Computed values

| compound | space group | system | method | result | experiment |
|---|---|---|---|---|---|
| CaSc$_2$FeSe$_6$ | R-3, No. 148 | - | HSE06 | largest spin moment on one atom 3.839 μB | - |
| trigonal BaFeSeO6 | P312 | using the BaFeTeO6 cell parameters | r²SCAN+SOC | largest spin moment on one atom 1.871 μB; largest orbital moment on one atom, in size 0.007 μB | - |
| HfVO$_4$ | C2/m, No. 12 | +2.4% biaxial strain in the (001) plane, other dimensions held | mBEEF | largest spin moment on one atom 1.093 μB | - |
| Rb$_2$NaCrI$_6$ | P-3m1, No. 164 | - | r2SCAN | largest spin moment on one atom 3.214 μB | - |
| SrMnIn$_3$ | Pm-3m, No. 221 | - | AK13 | largest spin moment on one atom 3.204 μB | - |
| chromium diboride | Cmmm, No. 65 | spins up-down-up-down | PBEsol+SOC | largest spin moment on one atom 1.152 μB; largest orbital moment on one atom, in size 0.021 μB; energy relative to the parallel start -26.11 meV per Cr atom | CrB2 (P6/mmm): ordered moment 0.5 μB (for Cr, in a cycloidal order, by neutron scattering, on a very thin sample) |
| H$_4$FeO$_2$Br$_2$ | C2/m, No. 12 | - | LDA+U | largest spin moment on one atom 3.674 μB | - |
| VPt$_3$Se$_6$Te$_2$ | P3m1, No. 156 | -2% uniaxial strain along [11-20] | HSE06+D3(BJ) | largest spin moment on one atom 1.941 μB | - |